- SnMn3 (P6_3/mmc): r²SCAN+rVV10 spin moment of Mn 3.80 μB; vs expt.: ordered moment = 3 μB (hexagonal, AB-stacked breathing kagome, for Mn, neutron diffraction)
- FeSi-type manganese monosilicide: revTPSS spin moment of Mn 1.00 μB; vs expt.: ordered moment = 0.4 μB (B20, for Mn, approximate, low-temperature helical phase)
- SnIrMn (F-43m): rev-vdW-DF2 spin moment of Mn 3.45 μB
- hexagonal GaPtMn (P6_3/mmc): MS2 spin moment of Mn 3.82 μB
- Heusler Ru2MnSi (Fm-3m): revTPSS spin moment of Mn 2.92 μB
- 2-MnP4 (P-1): revPBE+D3 spin moment of Mn 0.00 μB
- BaMnF4 (Cmc21): revTPSS spin moment of Mn 4.12 μB; vs expt.: ordered moment = 4.8 μB (for Mn, neutron diffraction)
- manganese(II) bromide (P-3m1): LAK spin moment of Mn 4.54 μB; vs expt.: ordered moment = 5 μB (trigonal, for Mn, 1.35 K)
- Mn2BaP2 (I4/mmm): DFT-r2SCAN spin moment of Mn 3.71 μB; vs expt.: ordered moment = 4.2 μB (ThCr2Si2-type tetragonal, powder, for Mn, neutron diffraction)
- o-terbium manganite: vdW-DF2 (remark: 4f moments left out) spin moment of Mn 3.06 μB; vs expt.: ordered moment = 3.95 μB (for Mn, the largest moment in an elliptical cycloid, at 12 K, by neutron diffraction, on a powder)
- orthorhombic perovskite sodium manganese trifluoride: optB86b-vdW spin moment of Mn 4.14 μB
- helvite (Mn4Be3Si3O12S): r²SCAN+rVV10 spin moment of Mn 4.02 μB